Ba$_{3}$Sc$_{2}$Cu$_{2}$O$_{5}$S$_{2}$ (space group I4/mmm, tetragonal), uniaxial strain ∥ [001]: -2.25% by DFT (PBEsol) → static ε$_{r}$ 23.5
In2Sc3N5 (space group C2/m) by DFT (PBEsol) → static ε$_{r}$ 45.4
wurtzite-derived Zn$_{2}$PN$_{3}$, -2% isotropic strain within the (010) plane by r2SCAN meta-GGA → static ε$_{r}$ 10.1
gamma-Si3N4 (space group Fd-3m), +3.6% shear strain between [001] and [110] by r²SCAN+D3(BJ) → static ε$_{r}$ 11.9 [lab value: unstrained Si3N4 (amorphous): static permittivity = 7.5]
SrTa$_{2}$O$_{6}$ (strontium metatantalate) (space group C2/m, monoclinic) by r2SCAN meta-GGA → static ε$_{r}$ 12.2 [lab value: SrTa2O6 (phase not stated): static permittivity = 110]
NaInO$_{2}$ (sodium indate) (space group P6$_{3}$/mmc, hexagonal), lattice fixed to that of NaYO$_{2}$ by r2SCAN meta-GGA → static ε$_{r}$ 15.0
RbYLuF$_{7}$ (space group Amm2, orthorhombic), lattice fixed to that of CsYLuF$_{7}$ by r2SCAN meta-GGA → static ε$_{r}$ 9.1
Cs$_{3}$K$_{2}$AuSb$_{2}$ (space group R$\bar{3}$m, rhombohedral) by r2SCAN meta-GGA → static ε$_{r}$ 12.0
CdHfF$_{6}$ (space group Fm$\bar{3}$m, cubic), P = 16 GPa by r2SCAN meta-GGA → static ε$_{r}$ 26.9
BaYF$_{5}$ (space group P4/mmm, tetragonal), -1.5% isotropic strain within the (001) plane by r2SCAN meta-GGA → static ε$_{r}$ 10.9
rhombohedral LaAlO3 (space group R-3c), +1.5% shear strain between [1-100] and [11-20] by r2SCAN meta-GGA → static ε$_{r}$ 26.5 [lab value: unstrained LaAlO3 (rhombohedral perovskite, R-3c): static permittivity = 24 (approximate value)]
Ag2ZnSiS4 (space group Pmn21) by r2SCAN meta-GGA → static ε$_{r}$ 8.5
Sr$_{2}$HfPtO$_{6}$ (space group C2/m, monoclinic), -1.5% isotropic strain within the (001) plane by r2SCAN meta-GGA → static ε$_{r}$ 16.9
LuGaB$_{2}$O$_{6}$ (space group R$\bar{3}$, rhombohedral) by DFT (PBEsol) → static ε$_{r}$ 12.2
Rb2SeBr4 (space group I4/mmm), -1% biaxial strain in the (110) plane by r2SCAN meta-GGA → static ε$_{r}$ 6.6
Cs$_{2}$PdBr$_{3}$Cl (space group Amm2, orthorhombic) by DFT (PBEsol) → static ε$_{r}$ 5.2
Sb2SO6 (space group C2/c) by DFT (PBEsol) → static ε$_{r}$ 19.5
zircon-type yttrium vanadate, -1.5% isotropic strain within the (001) plane by r2SCAN meta-GGA → static ε$_{r}$ 11.1 [lab value: unstrained YVO4 (I41/amd): static permittivity = 11.03 (polycrystal, microwave TE01δ resonator)]
Cu3Al2GaS6 (space group C2/m) by DFT (PBEsol) → static ε$_{r}$ 11.2
LiCd$_{2}$GaSe$_{4}$ (space group I$\bar{4}$, tetragonal) by DFT (PBEsol) (remark: doubtful) → static ε$_{r}$ 10.0
Ag2BrCl (space group Cmmm) by AM05 (remark: doubtful) → static ε$_{r}$ 7.0
BaTa$_{2}$O$_{6}$ (barium metatantalate) (space group P$\bar{3}$1m, trigonal), +3% isotropic strain within the (11$\bar{2}$0) plane by DFT (PBEsol) → static ε$_{r}$ 18.7 [lab value: BaTa2O6 (phase not stated): static permittivity = 22 (film)]
SrBiO3 (space group R3) by N12 → static ε$_{r}$ 18.0
KNbO3 (space group Amm2), -1.6% biaxial strain in the (010) plane by r²SCAN+D3(BJ)-ATM → static ε$_{r}$ 45.8 [lab value: unstrained KNbO3 (Amm2): static permittivity = 700 (293 K, approximate value)]
SrBeAsH (space group P3m1, trigonal) by r2SCAN meta-GGA → static ε$_{r}$ 12.9
KYSTe (space group R3m, rhombohedral) by r2SCAN meta-GGA → static ε$_{r}$ 11.8
KCaScF$_{6}$ (space group P$\bar{6}$, hexagonal) by r2SCAN meta-GGA → static ε$_{r}$ 11.9
Ac4Se3SBr4 (space group I-42m) by r2SCAN meta-GGA → static ε$_{r}$ 12.9
SrCaBiI (space group R3m, rhombohedral) by DFT (PBEsol) (remark: doubtful) → static ε$_{r}$ 14.5
BaBiPO$_{6}$ (space group P312, trigonal) by DFT (PBEsol) → static ε$_{r}$ 13.2
Bi3O4Cl (space group P4/mmm), on the lattice of Bi3O4Br by DFT (PBEsol) → static ε$_{r}$ 47.2
KAlSbH (space group R3m, rhombohedral) by r2SCAN meta-GGA → static ε$_{r}$ 9.1